Calculated properties

Cd2ZnSe3 (No. 119), (100) face, thickness t = 8.5 Å / TPSS / theoretical min. direct gap: 1.587 eV [experiment: bulk Cd2ZnSe3 (alloy, P63mc): band gap 1.99 eV (295 K, photoluminescence)]
TaNbBi2 (Imm2), (010) surface, 3.9 Å film / DFT (LDA) / vacuum work function: 4.8 eV
Ga3AlSb4 (P3m1), (11-20) surface, 8.6 Å film / DFT-PBEsol / electron affinity: 4.0 eV
rhombohedral Al4C3, P_C (5-fold site), biaxial ε∥ = +1.5% on (0001), doping level 1/12 / DFT (LDA) (remark: doubtful: it includes the strain energy of another functional's geometry) / substitution energy E_sub: 1.3 eV
Mg3Lu, (111) thin film, thickness ~10 Å, Sc replacing the outermost Lu atoms / DFT (LDA) / mean NN distance: 3.059 Å / separation of the outermost nuclei along the surface normal: 7.858 Å / distance from a substituted site to the nearest host atom in the film: 3.028 Å
LaCd, (110) thin film, thickness ~11 Å, Mg replacing the outermost Cd atoms / DFT-PBEsol / density of electronic states g(E) within roughly 0.2 eV on either side of the Fermi level: 1.118 states/eV per atom
SrTe, (001) thin film, thickness ≈ 13 Å / PW91 / ionization energy: 4.1 eV
ordered Cd0.5Zn0.5Se (No. 156), Zn_i^×, 32-atom host supercell / DFT-PBE / theoretical HOMO-LUMO energy gap ΔEHL: 0.000 eV
Heusler-type Mn3Si, (110) face, thickness t = 5.9 Å / DFT-PBEsol (remark: doubtful) / net spin moment: 0.5 Bohr magnetons per atom
In5AlSb6 (P1), Si substituting for In (site 1 of 5), 1 in 10 / vdW-DF2 (remark: doubtful: it includes the strain energy of another functional's geometry) / substitution energy E_sub: 1.1 eV
Rh2O3(II)-type Al2O3, (010) face, thickness t = 4.8 Å / MACE-MPA-0 (machine-learned potential) / surface formation energy: 1.8 J/m2 [experiment: Al2O3 (phase not stated): mean surface energy 0.905 J/m² (face)]
ordered Sb2S0.5SeTe1.5 (No. 8), freestanding sheet, 1-layer / PBE+D3(BJ) (remark: doubtful) / ionization energy: 4.9 eV
ordered Mg0.5Cd0.5Te (No. 160), (11-20) face, thickness t = 4.6 Å / HSE06@PBE / theoretical min. direct gap: 3.108 eV
chalcopyrite CuGaSe2 (No. 122), (110) face, thickness t = 7.8 Å / DFT-HSE06 / electron affinity: 3.6 eV [experiment: CuGaSe2 (I-42d): electron affinity 4 eV]
ordered W0.5Mo0.5N (No. 156), Cl_N (site 3 of 4), site fraction 1/16 / PET-MAD-S 1.6 (machine-learned potential) / substitution energy E_sub: 3.3 eV
BiSbSeTe2 (Pm), P substituting for Te (next to 2 Bi and 1 Sb), 12.5% P / PBE+D3(BJ) / lattice parameter along the a axis: 7.258 Å / unit-cell edge length b: 4.181 Å / unit-cell edge length c: 10.12 Å / average distance from the dopant site to its 3 nearest neighbors: 2.694 Å / relative change in volume per atom: -3.740 %